First-principles data

[r2SCAN meta-GGA] titanium niobium boride (TiNbB2) in Amm2, no. 38: magnetic moment = 0.00 μB/atom
[HSE06 hybrid DFT] monoclinic NiP2 in C2/c: magnetic moment = 0.00 μB/atom
[r2SCAN meta-GGA] Ba4Zn in I4/mmm: magnetic moment = 0.00 μB/atom
[r2SCAN meta-GGA] LiBaF3 in Pm-3m: magnetic moment = 0.00 μB/atom
[HSE06+D3] AsCl3 in P212121, no. 19: magnetic moment = 0.00 μB/atom
[r2SCAN meta-GGA] wurtz-stannite Li2CdSiS4: magnetic moment = 0.00 μB/atom
[r2SCAN meta-GGA] FeCu intermetallic in P4/mmm, no. 123: magnetic moment = 1.45 μB/atom [experimental value: FeCu (alloy, Fm-3m): saturation moment per atom 1.162 μB (0 K, saturation magnetization)]
[r²SCAN+U] MnV2TeO7 in P-1: magnetic moment = 0.64 μB/atom
[r2SCAN meta-GGA] LiLa2SbO6 in P21/c, no. 14: magnetic moment = 0.00 μB/atom
[r²SCAN+rVV10] SiF4 in I-43m: magnetic moment = 0.00 μB/atom
[r2SCAN meta-GGA] Ti2NiRh5 in Pbam: magnetic moment = 0.00 μB/atom
[r²SCAN+rVV10] barium aluminum telluride (BaAl2Te4) in P4/nbm, no. 125: magnetic moment = 0.00 μB/atom
[r²SCAN+rVV10] TiGeTe in Immm: magnetic moment = 0.00 μB/atom
[r²SCAN+rVV10] CaPt2In7 intermetallic in I4/mmm, no. 139: magnetic moment = 0.00 μB/atom
[r²SCAN+rVV10] CaZn(CO3)2 in R-3: magnetic moment = 0.00 μB/atom
[HSE06+D3] CaCo4(TeO3)4Cl2 in C2/c, no. 15 (remark: the magnetic order is undecided): magnetic moment = 0.00 μB/atom